Calculations on Co₂IrTi in P4/mmm (+1% biaxial strain in the (110) plane) with GGA-PBEsol yield a volume of 12.2 Å³ per atom.

With Tersoff (force field), we obtain for alpha-cristobalite SiO₂ (+1% uniaxial strain along [001]) a volume of 15.4 Å³ per atom. When unstrained SiO2 (P41212) is measured, the volume is 14.27 Å³/atom (296 K, diffraction).